Experiment gives undoped B4C (R-3m) a band gap of 2.09 eV (optical measurements). According to DFT-r2SCAN, Ga substituting for C (site 1 of 3) in B4C [Cm] (1 in 12) has a calculated widest gap in the density of states around EF of 2.647 eV and a calculated ε(lowest unoccupied) − ε(highest occupied) of 0.000 eV. According to DFT-PBEsol, pyroxene-type BiGaO₃ has a calculated widest gap in the density of states around EF of 1.832 eV and a calculated ε(lowest unoccupied) − ε(highest occupied) of 1.832 eV. As measured, undoped MgBi2O6 (P42/mnm) has a band gap of 1.8 eV (powder, optical band gap). According to DFT-HSE06, Bi-site Ti in trirutile-type MgBi₂O₆ (1 in 8) has a calculated widest gap in the density of states around EF of 1.339 eV and a calculated ε(lowest unoccupied) − ε(highest occupied) of 0.000 eV. At the r2SCAN+D3(BJ) level, Cl-site O (site 3 of 3) in triclinic TiN₃Cl₃ [P1̄] (16.7% O) shows a calculated widest gap in the density of states around EF of 1.942 eV and a calculated ε(lowest unoccupied) − ε(highest occupied) of 0.286 eV. According to TPSS, neutral antisite Ga on the Al sublattice (site 1 of 3) in trigonal scandium gallium aluminum nitride ScGa₂Al₃N₆ [P3m1] (36-atom cell) has a calculated widest gap in the density of states around EF of 2.843 eV and a calculated ε(lowest unoccupied) − ε(highest occupied) of 2.843 eV. At the DFT-HSE06 level, Al3NP2 [P63mc] shows a calculated widest gap in the density of states around EF of 0.933 eV and a calculated ε(lowest unoccupied) − ε(highest occupied) of 0.933 eV. At the DFT-r2SCAN level, Zn-site Ga (site 1 of 2) in rhombohedral cadmium zinc sulfide CdZn₂S₃ [R3m] (1 in 8) (remark: doubtful: the moment doesn't fit the electron count, so bands are partly filled on this k-mesh) shows a calculated widest gap in the density of states around EF of 1.486 eV and a calculated ε(lowest unoccupied) − ε(highest occupied) of 0.000 eV. Experimentally, undoped LaAlO3 (perovskite, R-3c) has a band gap of 5.6 eV. According to r2SCAN+D3(BJ), Al-site C in rhombohedral LaAlO₃ [R3̄c] (1 in 8) has a calculated widest gap in the density of states around EF of 2.036 eV and a calculated ε(lowest unoccupied) − ε(highest occupied) of 1.589 eV. At the DFT-HSE06 level, a neutral H vacancy (4-fold site) in CsNa2H3 [Immm] (30-atom cell) shows a calculated widest gap in the density of states around EF of 2.259 eV, a calculated ε(lowest unoccupied) − ε(highest occupied) of 1.182 eV, a cell spin magnetic moment of 1 μB and a maximum spin magnetic moment on a single atom of 0.019 μB. When Mg0.5Zn0.5O (alloy) is measured, the band gap is 4.5 eV (film, metastable solid solution). According to B3PW91, orthorhombic magnesium zinc oxide MgZnO₂ [Pmma] has a calculated widest gap in the density of states around EF of 4.582 eV and a calculated ε(lowest unoccupied) − ε(highest occupied) of 4.582 eV. At the DFT-HSE06 level, Al-site Ga in tetragonal sodium aluminum iodide NaAlI₄ [I4̄] (1 in 8) shows a calculated widest gap in the density of states around EF of 4.247 eV and a calculated ε(lowest unoccupied) − ε(highest occupied) of 4.247 eV. According to MS2, neutral antisite Sc on the Y sublattice (site 1 of 2) in tetragonal yttrium scandium aluminum nitride Y₂ScAlN₄ [I4̄] (40-atom cell) has a calculated widest gap in the density of states around EF of 2.411 eV and a calculated ε(lowest unoccupied) − ε(highest occupied) of 2.411 eV. According to DFT-HSE06, neutral H in an interstitial position in rhombohedral indium chromium oxide InCrO₃ [R3̄] (40-atom cell) has a calculated widest gap in the density of states around EF of 1.123 eV, a calculated ε(lowest unoccupied) − ε(highest occupied) of 1.011 eV, a cell spin magnetic moment of 25 μB and a maximum spin magnetic moment on a single atom of 3.630 μB. As measured, undoped AgCd2GaS4 (orthorhombic, Pmn21) has an optical gap of 2.15 eV (300 K). At the HSE12s level, Au substituting for Ag in AgCd2GaS4 [Pmn21] (1 in 4) shows a calculated widest gap in the density of states around EF of 2.371 eV and a calculated ε(lowest unoccupied) − ε(highest occupied) of 2.371 eV. According to HSE06+D3(BJ), Sb-site Pb in monoclinic SbAsTe₃ [C2/m] (1 in 6) has a calculated widest gap in the density of states around EF of 0.477 eV and a calculated ε(lowest unoccupied) − ε(highest occupied) of 0.000 eV. At the DD-RSH-CAM+SOC level, S substituting for Se (site 2 of 3) in Cu2TeSe3 [Cc] (1 in 18) shows a calculated widest gap in the density of states around EF of 1.000 eV and a calculated ε(lowest unoccupied) − ε(highest occupied) of 1.000 eV. According to r2SCANh, TlSe-type InGaTe₂ has a calculated widest gap in the density of states around EF of 0.434 eV and a calculated ε(lowest unoccupied) − ε(highest occupied) of 0.434 eV. At the DFT-HSE06 level, the neutral Te vacancy in cubic RuSeTe [P2₁3] (24-atom cell) shows a calculated widest gap in the density of states around EF of 0.812 eV and a calculated ε(lowest unoccupied) − ε(highest occupied) of 0.812 eV. At the r2SCAN+rVV10 level, Si-site Bi in orthorhombic SiS₂ (1 in 16) shows a calculated widest gap in the density of states around EF of 2.408 eV and a calculated ε(lowest unoccupied) − ε(highest occupied) of 0.384 eV. At the DFT-HSE06 level, vanadium-site Bi in monoclinic calcium vanadium oxide CaV₂O₆ [C2/m] (1 in 6) shows a calculated widest gap in the density of states around EF of 4.007 eV and a calculated ε(lowest unoccupied) − ε(highest occupied) of 4.007 eV. According to MS1, α-KLuW₂O₈ has a calculated widest gap in the density of states around EF of 3.882 eV and a calculated ε(lowest unoccupied) − ε(highest occupied) of 3.882 eV. In the lab, undoped Ca3GeO (Imma) shows a band gap of 0.8 eV (powder, diffuse reflectance). At the DFT-r2SCAN level, O-site P in cubic inverse perovskite Ca₃GeO (1 in 8) shows a calculated widest gap in the density of states around EF of 0.292 eV and a calculated ε(lowest unoccupied) − ε(highest occupied) of 0.000 eV. At the r2SCAN0 level, neutral interstitial Sr in trigonal SrMnTeO₆ [P312] (27-atom cell) shows a calculated widest gap in the density of states around EF of 4.097 eV, a calculated ε(lowest unoccupied) − ε(highest occupied) of 4.097 eV, a cell spin magnetic moment of 11 μB and a maximum spin magnetic moment on a single atom of 3.494 μB. According to DD-r2SCANH, Al-site Cd in monoclinic potassium aluminum oxide K₃AlO₃ [C2/m] (1 in 4) (remark: doubtful) has a calculated widest gap in the density of states around EF of 4.032 eV. According to DFT-HSE06, a freestanding sheet of GeO has a calculated widest gap in the density of states around EF of 3.705 eV and a calculated ε(lowest unoccupied) − ε(highest occupied) of 3.705 eV. At the HSE06+D3(BJ) level, CuAsF5 [C2/c] (remark: not the ground state; doubtful) shows a calculated widest gap in the density of states around EF of 4.290 eV. According to DFT-HSE06, As substituting for Se in CsNa2SbSe4 [I-42m] (1 in 16) has a calculated widest gap in the density of states around EF of 1.342 eV, a calculated ε(lowest unoccupied) − ε(highest occupied) of 1.342 eV, a cell spin magnetic moment of 1 μB and a maximum spin magnetic moment on a single atom of 0.482 μB. At the DFT-HSE06 level, N-site As (site 4 of 4) in monoclinic Mg₂SnSiN₄ [P2₁] (1 in 16) shows a calculated widest gap in the density of states around EF of 2.625 eV and a calculated ε(lowest unoccupied) − ε(highest occupied) of 2.625 eV. According to DFT-HSE06, triclinic Sn₂Pt₂SSe₇ [P1] has a calculated widest gap in the density of states around EF of 1.072 eV and a calculated ε(lowest unoccupied) − ε(highest occupied) of 1.072 eV. According to DFT-HSE06, triclinic Ge₈SSe₆Te [P1] has a calculated widest gap in the density of states around EF of 0.369 eV and a calculated ε(lowest unoccupied) − ε(highest occupied) of 0.369 eV. Experiment gives undoped HfS3 (ZrSe3 type, P21/m) an optical gap of 2.8 eV (optical absorption). At the HSE06+D3(BJ) level, Hf-site Rh in monoclinic hafnium sulfide HfS₃ [P2₁/m] (1 in 8) shows a calculated widest gap in the density of states around EF of 1.333 eV, a calculated ε(lowest unoccupied) − ε(highest occupied) of 0.028 eV, a cell spin magnetic moment of 1 μB and a maximum spin magnetic moment on a single atom of 0.140 μB. According to DFT-HSE06, the neutral Pt vacancy (site 1 of 2) in orthorhombic cesium platinum telluride Cs₂Pt₃Te₄ [Fmmm] (36-atom cell) has a calculated widest gap in the density of states around EF of 1.222 eV.